First-principles data

tetragonal CaLa₂O₂ (I4/mmm, #139) by PBEsol => formation energy per atom -2.25 eV per atom
aragonite-type LaBO₃ by HSE06 => formation energy per atom -3.22 eV per atom
Bi4MgO8 (P-1) by r2SCAN => formation energy per atom -1.38 eV per atom
cubic Ba₂₃CuW₇ReO₄₈ (F-43m, #216) by r²SCANh => formation energy per atom -2.75 eV per atom
orthorhombic LiLa₂FeO₆ (Pmna, #53) by r²SCAN+U => formation energy per atom -2.65 eV per atom
tetragonal K₂MgSnS₄ (I-42m, #121) by r²SCAN+rVV10 => formation energy per atom -1.26 eV per atom
orthorhombic In₃AlSb₂As₂ (P222₁, #17) by r²SCAN+rVV10 => formation energy per atom -0.30 eV per atom
monoclinic Ta₂O₅ (C2, #5) by r²SCAN+rVV10 => formation energy per atom -2.73 eV per atom; vs experiment: Ta2O5 (phase not stated): formation enthalpy -2090.9 kJ/mol, or -3.0958 eV/atom (298 K)
monoclinic SbAs₃ (Cm, #8) by r²SCAN+rVV10 => formation energy per atom 0.02 eV per atom
rhombohedral NbSeF₉ (R3, #146) by r²SCAN+rVV10 => formation energy per atom -2.68 eV per atom
orthorhombic BaAc₄NiS₄ (Pmmn, #59) by r2SCAN => formation energy per atom -1.88 eV per atom
trigonal Zr₈Al₄C₇S₅ (P3m1, #156) by r2SCAN => formation energy per atom -1.07 eV per atom
monoclinic Pb₂MoO₅ (Cc, #9) by HSE06+D3 => formation energy per atom -1.52 eV per atom; vs experiment: Pb2MoO5 (C2/m): formation enthalpy -1274 kJ/mol (298.15 K, solution calorimetry)
rhombohedral NdErB₂N₄ (R32, #155) by r2SCAN => formation energy per atom -1.59 eV per atom
cubic MnFeNiSi (F-43m, #216) by r2SCAN => formation energy per atom -0.36 eV per atom
Nb4C2SeCl2 (R3m) by optB86b-vdW => formation energy per atom -0.97 eV per atom
rhombohedral SrCaZr₂O₆ (R-3, #148) by B3LYP => formation energy per atom -3.60 eV per atom
tetragonal CaNi₃Al₂ (P4/nmm, #129) by r2SCAN => formation energy per atom -0.37 eV per atom
inverse spinel CoGa₂O₄ (Imma, #74) by HSE06 => formation energy per atom -1.85 eV per atom
rhombohedral SrZnPbAs₂ (R-3m, #166) by rev-vdW-DF2 => formation energy per atom -0.63 eV per atom
tetragonal Pt₂FeAl (I4/mmm, #139) by r2SCAN => formation energy per atom -0.69 eV per atom
ZnGe2I6 (P-3m1) by r2SCAN => formation energy per atom -0.39 eV per atom
rhombohedral CoHPO₃ (R-3, #148) by r²SCAN+U+rVV10 => formation energy per atom -1.63 eV per atom
rhombohedral AlTi₂VO₆ (R3, #146) by r2SCAN => formation energy per atom -3.07 eV per atom
hexagonal V₂Mn₃As₃ (P6₃/mcm, #193) by r²SCAN+rVV10 => formation energy per atom -0.39 eV per atom
orthorhombic Al₄O₃ (Pmc2₁, #26) by r²SCAN+rVV10 => formation energy per atom -2.28 eV per atom
tetragonal La₈Ac₃Cr₄ThN₂₀ (P4, #75) by r2SCAN => formation energy per atom -1.42 eV per atom
tetragonal SrPbSeIF (P4/nmm, #129) by optB86b-vdW => formation energy per atom -1.97 eV per atom
orthorhombic CoHPO₃·H₂O (Pca2₁, #29) by r²SCAN+U+rVV10 => formation energy per atom -1.48 eV per atom
monoclinic Nb₂₀Ga₄As₈O (Cm, #8), spin-restricted by r2SCAN => formation energy per atom -0.65 eV per atom
orthorhombic LaTaO₄ by HSE06 => formation energy per atom -3.35 eV per atom
monoclinic CsGd₂AlTa₂O₁₀ (P2₁/c, #14) by r²SCAN+rVV10 => formation energy per atom -3.37 eV per atom